crystal	space group	case	theory	calculated direct band gap [eV]	observed
orthorhombic magnesium orthosilicate	Cmc21	-1.2% biaxial strain in the (001) plane	DFT-HSE06	6.887	unstrained Mg2SiO4 (forsterite, Pnma): band gap 8.8 eV
monoclinic ZnN6	C2	+3% uniaxial strain along [100], other dimensions held	DFT-PBEsol	3.522	-
delafossite silver aluminate	R-3m	at 3 GPa	r2SCAN+rVV10	3.287	-
tetragonal HfIrCuSn	I-4m2	-	HSEsol+SOC	1.380	-
orthorhombic Ga5P3As2	Imm2	on the lattice of In5P3As2	HISS	0.506	GaP0.6As0.4 (alloy, F-43m): smallest direct gap 2.16 eV (polycrystal, 1e+17 carriers per cm³, 300 K, electroreflectance)
monoclinic Ca2Sn3O8	C2/m	at 15 GPa	DFT-HSE06	5.222	-
zincblende magnesium selenide	-	+1.6% biaxial strain in the (001) plane	DFT-HSE06	3.530	unstrained MgSe (zincblende, F-43m): band gap 4.0 eV
rhombohedral Sc2InGaN4	R3m	+2.4% uniaxial strain along [0001]	DD-r2SCANH	2.386	-
WSSe	R3m	-	DD-RSH-CAM	2.215	WSSe (alloy, P63/mmc): optical gap 1.77 eV (1 layer, micro-photoluminescence peak)
tetragonal Ga5P2As3	I-4m2	-	B1WC	1.759	GaAs0.6P0.4 (alloy, F-43m): band gap 1.91 eV (300 K)
K4Na2AsP	P-6m2	-	r2SCAN0	1.720	-
Pt2S3Se	Pm	on the lattice of Sn2S3Se	DFT-HSE06	1.798	-
Ga2Al2PAs3	R3m	on the lattice of In2Al2PAs3	DFT-r2SCAN	0.897	-
monoclinic OsRuP4	P2/m	-	r2SCANh	1.766	-
tetragonal InGaAl2N4	P-42m	+1% biaxial strain in the (001) plane	DSH	3.467	-
tetragonal Al3PAs2	I-4m2	-2% biaxial strain in the (001) plane	DFT (LDA)	1.775	-